Calculated properties

DFT-PBEsol run on CoTiGe in Pnma, (100) surface, 6.1-Å-thick slab finished: theoretical band gap = 0.00 eV
DFT-r2SCAN run on hcp Ni in P63/mmc finished: density of states within about 0.4 eV of the Fermi level = 1.404 states/eV per atom, spin polarisation near the Fermi level = -78.31 %, largest spin moment on one atom = 0.719 μB [experimental value: Ni (Fm-3m): ordered moment 0.62 μB (for Ni, neutron scattering)]
SevenNet-0 (machine-learned potential) run on Hf5PtZn4 in P4/mmm, In substituting for Zn (next to 8 Hf, 1 Pt and 5 Zn), 1 in 16 (remark: doubtful: it relaxed to a cell whose proportions differ from the given one's by over 8%) finished: substitution energy = 0.32 eV
SCAN+rVV10 run on Au5Pd5Mg2 in C2/m finished: density of states within about 0.4 eV of the Fermi level = 0.388 states/eV per atom
r2SCAN+SOC run on Ru4PdSi5 in P4/mmm, (110) surface, 8.3 Å film finished: density of states within about 0.2 eV of the Fermi level = 0.401 states/eV per atom
HSEsol run on Ni3PtCo in R3m, (11-20) surface, 7.7-Å-thick slab finished: theoretical band gap = 0.00 eV
r2SCAN+SOC run on TaTi2Nb12 in I4/m finished: volume = 17.9 Å³ per atom
DFT-HSE06 run on Al3Cu3Pt4 in P1 finished: density of states within about 0.4 eV of the Fermi level = 0.308 states/eV per atom
AM05 run on MoMnGaN in P-3m1 finished: density of states within about 0.4 eV of the Fermi level = 0.658 states/eV per atom, spin polarisation near the Fermi level = -28.48 %, largest spin moment on one atom = 1.594 μB
DFT-HSE06 run on ZnCdO2 in Cm, Cu-on-Cd substitution (site 2 of 2), x_Cu = 25% finished: theoretical widest gap near the Fermi level = 1.552 eV, theoretical gap between filled and empty levels = 1.552 eV, net spin moment of the cell = 1.001 μB, largest spin moment on one atom = 0.757 μB
DFT-HSE06 run on GaNi2Ca in P63/mmc, (10-10) surface, 7.1-Å-thick slab finished: theoretical band gap = 0.00 eV
DFT-PBEsol run on Sn2MgCa2BaO8 in P-3 finished: mean electronic relative permittivity = 3.947, long-wavelength refractive index (mean over directions) = 1.987, birefringence (extraordinary less ordinary index) = 0.065
vdW-DF-cx run on iron oxybromide in P2/c, neutral Br interstitial, 24 atoms per supercell (remark: doubtful) finished: largest spin moment on one atom = 3.660 μB
DFT-HSE06 run on AuCsTe2Se in C2/c, (001) surface, 11.4-Å-thick slab finished: ionization potential = 5.12 eV
r2SCAN-L run on PdPt2 in I4/mmm, neutral vacant Pd site, 27 atoms per supercell finished: density of states within about 0.4 eV of the Fermi level = 1.488 states/eV per atom
SCAN+rVV10 run on GaHf5 in Cmmm, (010) surface, 6.5-Å-thick slab finished: work function = 4.12 eV